formula; space group; system; theory; remark; result; expt.
hexagonal Mg3BN3; P6_3/mmc, #194; vanadium at the magnesium position (3-fold site), sublattice concentration 1/24; PBE0; doubtful; calculated largest gap near E_F 1.680 eV; -
tetragonal CaWO4; -; -; N12-SX; -; "calculated largest gap near E_F 5.890 eV; calculated energy gap between occupied and unoccupied states 5.890 eV"; -
orthorhombic Cu2MnSiSe4; Pmn2_1, #31; bismuth at the silicon position (Bi(Si)), sublattice concentration 1/4; HISS; -; "calculated largest gap near E_F 1.291 eV; calculated energy gap between occupied and unoccupied states 0.668 eV; net spin magnetization integrated over the cell 19 Bohr magnetons; largest single-site spin moment (m_max) 4.553 Bohr magnetons"; -
monoclinic CsRbAg2HfSe4; P2, #3; -; PBEsol0; -; "calculated largest gap near E_F 3.217 eV; calculated energy gap between occupied and unoccupied states 3.217 eV"; -
Cd5Zn3S3Se5; P3m1; Te substituting for S (site 1 of 3), 1 in 9; LDA; -; "calculated largest gap near E_F 0.348 eV; calculated energy gap between occupied and unoccupied states 0.348 eV"; -
alpha-Y2Si2O7; P-1; -; HSE; -; "calculated largest gap near E_F 6.569 eV; calculated energy gap between occupied and unoccupied states 6.569 eV"; -
monoclinic Hf3ZrS7Se; Pm, #6; -; r2SCAN+rVV10; -; "calculated largest gap near E_F 1.101 eV; calculated energy gap between occupied and unoccupied states 1.101 eV"; -
LaIrH6; R-3m; Hf substituting for La, 1 in 4; HSE; -; "calculated largest gap near E_F 2.046 eV; calculated energy gap between occupied and unoccupied states 0.000 eV"; -
hexagonal InGaO3; P63/mmc; -; HSE; -; "calculated largest gap near E_F 3.307 eV; calculated energy gap between occupied and unoccupied states 3.307 eV"; InGaO3 (β-Ga2O3 type, C2/m): band gap 3.3 eV (approximate)
trigonal Bi2STeCl2; P3m1, #156; antimony at the tellurium position (Sb(Te)), x_Sb = 25%; PBEsol+D3(BJ); doubtful: the moment doesn't fit the electron count, so bands are partly filled on this k-mesh; "calculated largest gap near E_F 0.473 eV; calculated energy gap between occupied and unoccupied states 0.000 eV"; -
orthorhombic GaAl2As2Sb; Imm2, #44; -; HSE; -; "calculated largest gap near E_F 1.638 eV; calculated energy gap between occupied and unoccupied states 1.638 eV"; -
monoclinic SrHfP2O8; C2/m, #12; germanium at the phosphorus position (Ge(P)), sublattice concentration 1/6; PBEsol0; -; "calculated largest gap near E_F 4.302 eV; calculated energy gap between occupied and unoccupied states 3.114 eV; net spin magnetization integrated over the cell 1 Bohr magnetons; largest single-site spin moment (m_max) 0.800 Bohr magnetons"; -
tetragonal Ta2VO6; P4_2/mnm, #136; -; r2SCAN+D3(BJ)-ATM; not the ground state; "calculated largest gap near E_F 2.332 eV; calculated energy gap between occupied and unoccupied states 0.317 eV"; -
triclinic Sc5Cu5O13; P1, #1; silver at the copper position (Ag(Cu)) (site 5 of 5), sublattice concentration 1/10; HSE; doubtful; "calculated largest gap near E_F 0.830 eV; calculated energy gap between occupied and unoccupied states 0.830 eV; net spin magnetization integrated over the cell 4 Bohr magnetons; largest single-site spin moment (m_max) 0.694 Bohr magnetons"; -
rhombohedral Cd7S2Te5; R3m, #160; mercury at the cadmium position (Hg(Cd)) (site 6 of 7), sublattice concentration 1/21; M08-SO; -; "calculated largest gap near E_F 2.418 eV; calculated energy gap between occupied and unoccupied states 2.418 eV"; -
monoclinic Ba2ZnAsSb; P2_1/m, #11; selenium at the arsenic position (Se(As)), x_Se = 12.5%; HSE; doubtful: a hybrid seldom loses a moment, so this one has probably kept a false state from its start; "calculated largest gap near E_F 0.859 eV; calculated energy gap between occupied and unoccupied states 0.000 eV; net spin magnetization integrated over the cell 0.000 Bohr magnetons; largest single-site spin moment (m_max) 0.000 Bohr magnetons"; -
NaLiZnTe2; P3m1; -; ωB97X; -; "calculated largest gap near E_F 6.077 eV; calculated energy gap between occupied and unoccupied states 6.077 eV"; -
2H-WS2; P63/mmc; -; HSE06+D3(BJ); -; "calculated largest gap near E_F 1.560 eV; calculated energy gap between occupied and unoccupied states 1.560 eV"; band gap 1.4 eV (indirect, bulk)
chalcopyrite CuAlTe2; -; germanium at the aluminum position (Ge(Al)), sublattice concentration 1/8; GGA-PBEsol; -; "calculated largest gap near E_F 0.426 eV; calculated energy gap between occupied and unoccupied states 0.000 eV"; undoped CuAlTe2 (I-42d): band gap 2.06 eV (approximate)
tetragonal BaMgLaRuO6; I-4, #82; rubidium at the barium position (Rb(Ba)), sublattice concentration 1/4; r²SCAN; not the ground state; "calculated largest gap near E_F 0.787 eV; calculated energy gap between occupied and unoccupied states 0.000 eV"; -
monoclinic Ba2ThCu2S5; C2/m, #12; -; GGA-PBEsol; -; "calculated largest gap near E_F 0.710 eV; calculated energy gap between occupied and unoccupied states 0.710 eV"; band gap 1.86 eV (single crystal, single-crystal optical measurement)
tetragonal Ru2Ge3; P-4c2, #116; tungsten at the ruthenium position (W(Ru)) (site 1 of 3), sublattice concentration 1/16; DSH; doubtful: the moment doesn't fit the electron count, so bands are partly filled on this k-mesh; "calculated largest gap near E_F 0.393 eV; calculated energy gap between occupied and unoccupied states 0.000 eV; net spin magnetization integrated over the cell 1.75 Bohr magnetons; largest single-site spin moment (m_max) 0.736 Bohr magnetons"; undoped Ru2Ge3 (tetragonal (high-temperature), P-4c2): band gap 0.34 eV (high-temperature phase, from resistivity, resistivity vs temperature)
orthorhombic Ca3SiO; Imma, #74; arsenic at the oxygen position (As(O)), sublattice concentration 1/6; HSE; -; "calculated largest gap near E_F 0.770 eV; calculated energy gap between occupied and unoccupied states 0.000 eV"; undoped Ca3SiO (Imma): band gap 0.87 eV (powder, diffuse reflectance)
SiAs2; -; isolated sheet; HISS; -; "calculated largest gap near E_F 2.432 eV; calculated energy gap between occupied and unoccupied states 2.432 eV"; -